First-principles data

- ScAlN2 (C2/m), under uniaxial strain of -2% in the [001] direction: HSE06 hybrid DFT computed smallest direct gap 2.787 eV
- CdBr2, two-dimensional crystal: PBE+D3(BJ) computed smallest direct gap 3.525 eV
- InGaO3 (Cm), -2% uniaxial strain along [010]: r2SCAN meta-GGA computed smallest direct gap 1.932 eV [experiment: unstrained InGaO3 (β-Ga2O3 type, C2/m): band gap 3.3 eV (approximate)]
- Cd2HgZnS4 (P3m1), in the Cd2HgZnSe4 lattice: PBE0@PBE computed smallest direct gap 1.921 eV
- GeSiC2 (P-4m2), (001) biaxial strain, ε = -0.75%: HSE06@PBE computed smallest direct gap 2.700 eV
- SiPCl (P1): PBEsol+D3 computed smallest direct gap 0.856 eV
- hexagonal CsMgCl3 (P63/mmc): HSE06 hybrid DFT computed smallest direct gap 6.484 eV [experiment: band gap 8.5 eV]
- HfSnO4 (P-4m2): WC computed smallest direct gap 1.906 eV
- SiC (P3m1), +3% biaxial strain in the (10-10) plane, other dimensions held: PBE+D3(BJ) computed smallest direct gap 2.979 eV [experiment: unstrained SiC (cubic, F-43m): smallest direct gap 6.0 eV (300 K)]
- HfPtSi (F-43m), under uniaxial strain of +3% in the [001] direction: GW (G₀W₀@PBE) computed smallest direct gap 2.203 eV
- HfZrO3Te, two-dimensional crystal, uniaxial ε = -1% along the shortest lattice translation: HSE06@PBE computed smallest direct gap 2.186 eV
- BaPbTi2O6 (Amm2): HSE06 hybrid DFT computed smallest direct gap 3.752 eV
- GaTe, two-dimensional crystal, both in-plane lattice constants changed by +2%: DFT (PBEsol) computed smallest direct gap 1.553 eV
- Sn2GeSi (P-4m2): HSE06 hybrid DFT computed smallest direct gap 0.655 eV
- W3Se5S, two-dimensional crystal: HSE03 computed smallest direct gap 1.915 eV
- MgZnPI (P3m1), under 8 GPa: PBE+D3 computed smallest direct gap 1.354 eV
- SiSn (P63mc): DFT-LDA (remark: doubtful: the gap is so narrow that the bands may be crossed or inverted) computed smallest direct gap 0.109 eV
- O3-NiO2: LDA+U computed smallest direct gap 1.653 eV
- InAlP2 (P-4m2), +1.6% biaxial strain in the (001) plane: DFT-LDA computed smallest direct gap 1.674 eV [experiment: Al0.5In0.5P (alloy, F-43m): smallest direct gap 2.69 eV (film, 5 K)]
- gamma-TaNO: HSE06@PBE computed smallest direct gap 3.788 eV [experiment: smallest direct gap 2.59 eV (powder, optical)]
- GaAlO3 (R-3), +1.5% biaxial strain in the (0001) plane: DFT (PBEsol) computed smallest direct gap 3.458 eV [experiment: GaAlO3 (alloy, R-3c): band gap 6.45 eV (film, XPS energy-loss onset)]
- In4Ga2P3As3 (Cm), under +1.8% shear between [001] and [010]: DFT (PBEsol) computed smallest direct gap 0.152 eV
- Zr2S3Se (P3m1): HSEsol computed smallest direct gap 1.773 eV
- γ-In2S3 (P-3m1), +1% biaxial strain in the (0001) plane: HSE06@PBE computed smallest direct gap 1.816 eV [experiment: unstrained In2S3 (β, I41/amd): smallest direct gap 2.03 eV (300 K, optical)]
- Pb3GeO4 (Cm): DFT-LDA computed smallest direct gap 1.613 eV
- Ga2Al2Sb3P (P3m1), (0001) biaxial strain, ε = -3%: PBE+D3(BJ) computed smallest direct gap 0.183 eV
- γ-Ge3N4 (Fd-3m): PBE0@PBE computed smallest direct gap 3.863 eV
- B1 SrO, under 10 GPa: B3LYP computed smallest direct gap 5.296 eV [experiment: SrO (NaCl type, Fm-3m) at ambient pressure: smallest direct gap 5.79 eV (single crystal, 2 K, direct gap at X point)]
- Ge2Si3 (R-3m): HSEsol computed smallest direct gap 1.672 eV
- HfSSe, two-dimensional crystal, both in-plane lattice constants changed by +1%: r2SCAN meta-GGA computed smallest direct gap 2.001 eV
- AlTaO4 (Pbcn), (010) biaxial strain, ε = +0.8%: HSE06 hybrid DFT computed smallest direct gap 5.052 eV
- MnSbSe2I (C2/m), ferromagnetic (001) planes stacked antiferromagnetically: DFT (PBEsol) computed smallest direct gap 0.644 eV